Simulation summary

crystal	space group	system	expt.	theory	remark	result
indium bismuthide (InBi)	Immm	-	-	LDA	-	average DOS within approximately ±0.2 eV of the Fermi level 0.448 states/eV per atom; average Fermi velocity 11.42 10⁵ m/s
GaAl2Sb3	Imm2	+1.5% uniaxial strain along [010]	-	GGA-PBEsol	-	distance from Al to its farthest first-shell neighbor 2.684 Å; avg. transverse strain ε_T -0.386 %
perovskite cesium cadmium fluoride	-	+2.4% shear strain between [001] and [110]	-	PBE+D4	-	energy difference ΔE with respect to the unstrained lattice 0.745 meV atom⁻¹; τ_shear 0.528 GPa
ZrNb5CN5	P4mm	-	-	GGA-PBEsol	-	formation energy per atom -1.2 eV atom⁻¹
Ta2Mo3Co3	Amm2	at 2.5 GPa	-	EAM (force field)	-	volume 14 A^3/atom
molybdenum mononitride (MoN)	P63mc	-	-	vdW-DF	without LO-TO splitting	highest-frequency Γ mode without LO–TO splitting 667 1/cm
InGaSe2	-	two-dimensional crystal	-	GGA-PBEsol	-	calculated direct band gap 1.705 eV
ScPb2NbO6	Pmm2	-	ScPb2NbO6 (alloy, Pm-3m): band gap 3.2 eV (optical absorption edge)	HSEsol	-	calculated direct band gap 3.470 eV
HfTiC2	P4/mmm	-	-	GGA-PBE	-	compression modulus 248 GPa
RuNi	R-3m	+1.6% biaxial strain in the (0001) plane, other dimensions held	-	LDA	-	calculated E_g 0.0 eV
RbMnB3F12	Cm	-	-	PBE+U	-	net spin moment 0.3 Bohr magnetons per atom
WReS3Se	P3m1	-	-	LDA	-	average DOS within approximately ±0.2 eV of the Fermi level 0.402 states/eV per atom